{"compound": "Mg5S3Se2", "space_group": "Cm", "system": "+1.2% biaxial strain in the (001) plane", "method": "r2SCAN", "static dielectric constant": 6.5}
{"compound": "orthorhombic Zn3Cd2S3Se2", "space_group": "Imm2", "system": "+1% equibiaxial strain in (010)", "method": "r2SCAN", "static dielectric constant": 9.5}
{"compound": "γ′-trinickel aluminide", "space_group": "Pm-3m", "system": "(001) biaxial strain, ε∥ = +1.6%, ε⊥ = 0", "method": "HSE06", "lowest optical phonon at the zone centre (negative if imaginary) [cm⁻¹]": 201.4}
{"compound": "monoclinic BiNbLu2O8", "space_group": "C2", "method": "r²SCAN+rVV10", "formation energy [eV per atom]": -2.87}
{"compound": "Mg2SnGe2O8", "space_group": "C2/m", "method": "DD-RSH-CAM", "calculated band gap [eV]": 6.57}
{"compound": "hexagonal zinc sulfide", "system": "+2.25% strain along [1-100], no Poisson relaxation", "method": "SCAN0", "calculated smallest direct gap [eV]": 4.294, "lab value": "unstrained ZnS (2H, P63mc): band gap 3.91 eV (2 K, gap at Gamma)"}
{"compound": "monoclinic sulfur trioxide", "space_group": "P21/c", "system": "[001], [010] shear strain component = +1.5%", "method": "r²SCAN+D3(BJ)", "mean distance to the nearest neighbour [Å]": 1.463, "shortest distance from O to its first shell of neighbours [Å]": 1.407, "longest distance from O to its first shell of neighbours [Å]": 1.631}
{"compound": "trigonal PtHf2S4Se2", "space_group": "P3m1", "method": "MACE-MPA-0+D3(BJ) (machine-learned potential)", "bulk modulus [GPa]": 39}
{"compound": "cubic copper nitride", "system": "+2.25% equibiaxial strain in (001)", "method": "r2SCAN", "volume [Å³ per atom]": 14.1, "lab value": "unstrained Cu3N (Pm-3m): volume 13.87 Å³/atom (diffraction)"}
{"compound": "CGe3", "space_group": "P-4m2", "method": "r2SCAN", "density [g/cm³]": 5.640, "mean distance to the nearest neighbour [Å]": 2.166, "lattice constant a [Å]": 3.604, "lattice constant c [Å]": 5.213, "mean distance from the C site to its 4 nearest neighbours [Å]": 2.102}
{"compound": "Ga3BSb4", "space_group": "P-4m2", "method": "r2SCAN", "remark": "without LO-TO splitting", "highest zone-center phonon [cm⁻¹]": 500}
{"compound": "rhombohedral TiSrN2", "space_group": "R-3m", "method": "PBEsol", "volume [Å³ per atom]": 12.5}
{"compound": "MoNiCu2", "space_group": "P4mm", "method": "MACE-MPA-0 (machine-learned potential)", "remark": "without LO-TO splitting", "highest zone-center phonon [cm⁻¹]": 230}
{"compound": "CdHg3S4", "space_group": "R3m", "system": "at 0.5 GPa", "method": "HSE06", "volume [Å³ per atom]": 25.6}
{"compound": "tetragonal Sc2YMgO", "space_group": "P4/mmm", "method": "HSEsol", "calculated band gap [eV]": 0.00}
{"compound": "hexagonal GaPdNb", "space_group": "P-6m2", "method": "PBEsol", "elastic constant C13 [GPa]": 118.0, "elastic constant C33 [GPa]": 258.3, "elastic constant C44 [GPa]": 59.34, "Drude plasma energy (mean over directions) [eV]": 3.051, "Drude plasma energy (in the basal plane) [eV]": 2.574, "Drude plasma energy (along c) [eV]": 3.832}